First-principles data

rubidium iodate (Pmn2_1) (on the lattice of CsIO3) was studied in evGW0@r2SCAN, where its theoretical band gap equals 4.9 eV. Experimentally, unstrained RbIO3 (R3m) has an optical gap of 4.0 eV (at an unstated temperature).
CaNiCu2 (R3m) was studied in PET-OMat-S (machine-learned potential), where its elastic constant C44 equals 14.40 GPa, its Poisson's ratio (Hill average) equals 0.303, its longitudinal speed of sound in a polycrystal equals 4.382 km/s, its transverse speed of sound in a polycrystal equals 2.331 km/s and its elastic Debye temperature equals 297.4 K.
Within PBEsol, In2Ga5P4As3 (Cm) is found to have a formation energy of -0.3 eV per atom.
Within r2SCAN+rVV10, ZrHfS3Te (P3m1) (-0.5% biaxial strain in the (0001) plane) is found to have a lattice constant a of 3.706 Å, a lattice constant c of 12.48 Å, a density of 5.519 g/cm³, a mean distance to the nearest neighbour of 2.606 Å, a shortest distance from Zr to its first shell of neighbours of 2.530 Å and a longest distance from Zr to its first shell of neighbours of 2.530 Å.
ordered Ga0.6Al0.4As0.2Sb0.8 (Imm2) (+1.5% uniaxial strain along [010], other dimensions held) was studied in PBEsol, where its lowest optical phonon at the zone centre (negative if imaginary) equals 44.83 cm⁻¹.
Within r2SCAN, BaZrO3 (I4/mcm) (-3% biaxial strain in the (001) plane) (remark: without LO-TO splitting) is found to have a highest zone-center phonon frequency of 833 cm⁻¹. In experiments on unstrained BaZrO3 (cubic perovskite, Pm-3m), the highest zone-centre phonon is 516 cm⁻¹ (single crystal, infrared reflectivity with Kramers-Kronig analysis).
SnPbSi2O8 (Cmm2) was studied in HSE06, where its volume equals 10 Å³ per atom.
Al2NP (Pmc2_1) (-1% biaxial strain in the (010) plane) was studied in HSE06, where its theoretical smallest direct gap equals 1.517 eV.
NbGeAs (I4mm) was studied in r2SCAN, where its lattice constant a equals 3.404 Å, its lattice constant c equals 8.502 Å, its density equals 8.108 g/cm³ and its mean distance to the nearest neighbour equals 2.734 Å.
Within HSE06, Sc4Pd3PtBi4 (P-43m) is found to have a formation energy of -1.1 eV per atom.
ordered In0.5Ga1.5STe2 (P1) was studied in HSE06, where its theoretical band gap equals 2.2 eV.
Ag2CdSnSe2Te2 (Fmm2) was studied in r2SCAN, where its formation energy equals -0.3 eV per atom.
Within HSE06, Ga2Al2BN5 (R3m) is found to have a volume of 10 Å³ per atom.
Within PBEsol, silver fluoride (P6_3/mmc) (-1.2% biaxial strain in the (0001) plane) is found to have a density of states within about 0.2 eV of the Fermi level of 0.310 states/eV per atom, a mean Fermi velocity of 1.384 10⁵ m/s, an energy relative to the unstrained cell of 0.797 meV/atom and a mean in-plane stress, positive in tension of -0.835 GPa.
BaIn2AgZn (I4mm) (on the lattice of BaMg2AgZn) was studied in r2SCAN+D3(BJ)+SOC, where its density of states within about 0.2 eV of the Fermi level equals 0.477 states/eV per atom.
Lu4Ir2AgAuC2 (I4/mmm) was studied in r2SCAN (remark: without LO-TO splitting), where its highest zone-center phonon frequency equals 997 cm⁻¹.
Within PET-OMAD-S (machine-learned potential), K2Tl3InCl6 (C2) is found to have a formation energy of -1.3 eV per atom.
Within vdW-DF-cx+U, MnIn2S2Se2 (P1) (on the lattice of MnGa2S2Se2) is found to have a net magnetic moment of 0.7 μB per atom.
LaHgSbO (P4/nmm) was studied in MACE-MPA-0 (machine-learned potential), where its shear modulus (Hill average) equals 13.36 GPa, its Young's modulus (Hill average) equals 37.38 GPa, its elastic constant C11 equals 84.10 GPa, its elastic constant C12 equals 75.16 GPa, its elastic constant C13 equals 46.60 GPa and its elastic constant C33 equals 68.88 GPa.
Within TASK, B4PAsSb2 (Amm2) is found to have a mean electron effective mass of 0.30 electron masses.
Within r2SCAN, AlInGaBSb4 (Pm) is found to have a volume of 28 Å³ per atom.
V3C4 (Immm) was studied in AM05, where its density of states within about 0.2 eV of the Fermi level equals 0.696 states/eV per atom.
ordered ScOCl0.5I0.5 (P4mm) was studied in mBEEF, where its mean electron effective mass equals 2.85 electron masses.
ordered LaAl0.5In0.5O3 (P2_1/c) was studied in PBEsol, where its bulk modulus equals 168 GPa.